Simulation summary

Measurements on unstrained MnTe2 (cubic, Pa-3) find an ordered moment of 5 μB (for Mn, 4.2 K). manganese ditelluride in R-3m (under biaxial strain of -0.8% in the (0001) plane) was studied in r2SCAN+rVV10, where its near-Fermi-level density of states (DOS, window half-width ≈ 0.2 eV) equals 0.421 states/eV per atom, its degree of spin polarisation around E_F equals 64.72 %, its maximum spin magnetic moment on a single atom equals 3.644 Bohr magnetons, its elastic strain energy equals 0.790 meV atom⁻¹ and its average in-plane stress (tensile positive) equals -0.579 GPa.
Cu4NiCd intermetallic in P4/mmm (in the Pt4NiCd lattice) was studied in GGA-PBEsol, where its near-Fermi-level density of states (DOS, window half-width ≈ 0.2 eV) equals 0.469 states/eV per atom.
Within HSE, CsKInBi intermetallic in R3m is found to have a calculated band-gap energy of 0.61 eV.
Hf2NbSe2Te4 in P3m1 (under biaxial strain of +3% in the (0001) plane) was studied in HSE06+D3(BJ), where its near-Fermi-level density of states (DOS, window half-width ≈ 0.2 eV) equals 0.240 states/eV per atom.
Within rVV10, CS2 in P42/mnm (+0.75% biaxial strain in the (001) plane) is found to have a calculated band-gap energy of 2.63 eV.
Within r²SCAN, IrAl3 intermetallic in P63/mmc is found to have a near-Fermi-level density of states (DOS, window half-width ≈ 0.2 eV) of 0.207 states/eV per atom.
Within GGA-PBEsol, palladium silver fluoride (PdAgF4) in C2/m is found to have an E_f of -1.14 eV atom⁻¹.
Within HSE, SrGe5Te6 in C2/m is found to have an electron effective mass of 0.13 m_0.
In the lab, C17H22B10 (P-1) at ambient pressure shows a volume of 9.63 Å³/atom (293 K, diffraction). Within HSE06+D3(BJ), C17H22B10 in P-1 (at 1 GPa) is found to have an average volume per atom of 8.4 A^3/atom.
indium niobium fluoride (InNbF8) in Amm2 was studied in rev-vdW-DF2, where its median energy of optical transitions equals 9.312 eV.
Ta2MnIr2NiZn2 in P-4m2 was studied in PET-OMat-S (machine-learned potential), where its C44 equals 109.1 GPa, its Poisson's ratio from the Hill-averaged bulk and shear moduli equals 0.353, its longitudinal wave speed c_L in a polycrystal equals 4.642 km/s, its speed of sound (shear waves, polycrystal) equals 2.210 km/s and its Debye temperature derived from elastic moduli equals 304.8 K.
zirconium titanium molybdenum silicide (ZrTiMo2Si2) in Pmn21 was studied in vdW-DF-cx, where its near-Fermi-level density of states (DOS, window half-width ≈ 0.4 eV) equals 0.518 states/eV per atom.
manganese rhodium phosphide (MnRhP) in P-62m was studied in HSE12s, where its calculated band-gap energy equals 0.00 eV.
Co6RuNi intermetallic in Pmm2 was studied in GGA-PBEsol, where its average volume per atom equals 10.7 A^3/atom.
Within r²SCAN, Li2CdSn intermetallic in F-43m is found to have a B_0 of 44 GPa.
Within GGA-PBEsol, RhNi3Cu4 intermetallic in I4/mmm (at 10 GPa) is found to have a near-Fermi-level density of states (DOS, window half-width ≈ 0.2 eV) of 1.430 states/eV per atom, a degree of spin polarisation around E_F of -35.12 % and a maximum spin magnetic moment on a single atom of 0.374 Bohr magnetons.